Calculated properties

## Cr2CaO4 in No. 51
DFT-r2SCAN results
mean atomic volume: 11.6 A^3/atom
measured: Cr2CaO4 (Pmmn): volume 11.79 Å³/atom (diffraction)

## alpha-AlAsO4
r2SCAN+rVV10 results
mean atomic volume: 13.3 A^3/atom
measured: volume 13.63 Å³/atom (293 K, diffraction)

## Pt2Co3Fe3 in No. 166
DFT-r2SCAN results
mean atomic volume: 12.6 A^3/atom

## Ir2CrTi in No. 139
DFT-r2SCAN results
mean atomic volume: 14.3 A^3/atom

## Pt3P4 in No. 1
r2SCAN+rVV10 results
mean atomic volume: 15.7 A^3/atom

## HfPbO4 in No. 13
DFT-r2SCAN results
mean atomic volume: 13.0 A^3/atom

## NbSc2LaS6 in No. 14
r2SCAN+rVV10 results
mean atomic volume: 21.3 A^3/atom

## NiAgY2O5 in No. 143
r2SCAN+U results
mean atomic volume: 13.3 A^3/atom

## FeCoGa2 in P4/mmm
DFT-r2SCAN results
mean atomic volume: 12.1 A^3/atom

## MoBiSbSe5 in No. 1
r2SCAN+rVV10 results
mean atomic volume: 27.4 A^3/atom

## AgCu2Se2 in P-4m2
r2SCAN+rVV10 results
mean atomic volume: 19.9 A^3/atom

## V2NbO6 in No. 14
r2SCAN+U results
mean atomic volume: 10.6 A^3/atom

## MoK3N3 in No. 63
SCAN results
mean atomic volume: 19.6 A^3/atom

## TiInO in No. 1
DFT-r2SCAN results
mean atomic volume: 15.9 A^3/atom

## ZrAlMnO5 in No. 14
r2SCAN+U results
mean atomic volume: 9.9 A^3/atom

## InCoTeO5 in No. 7
r2SCAN+U+rVV10 results
mean atomic volume: 11.9 A^3/atom

## V2RuO7 in No. 52
r2SCAN+rVV10 results
mean atomic volume: 10.2 A^3/atom

## Zn5Rh6Hf in No. 65
DFT-r2SCAN results
mean atomic volume: 13.9 A^3/atom

## Bi5Ga3 in No. 160
r2SCAN+rVV10 results
mean atomic volume: 32.7 A^3/atom

## Ga2KSbSe2 in No. 115
r2SCAN+rVV10 results
mean atomic volume: 27.2 A^3/atom

## Zr4Rb5F21 in No. 4
r2SCAN+rVV10 results
mean atomic volume: 16.1 A^3/atom
measured: volume 16.77 Å³/atom (diffraction)

## AlInSe2S in No. 9
r2SCAN+rVV10 results
mean atomic volume: 26.1 A^3/atom

## Pb4OSe3 in No. 221
r2SCAN+rVV10 results
mean atomic volume: 26.7 A^3/atom

## TmWO3(PO4) in P21/c
r2SCAN+rVV10 results
mean atomic volume: 12.6 A^3/atom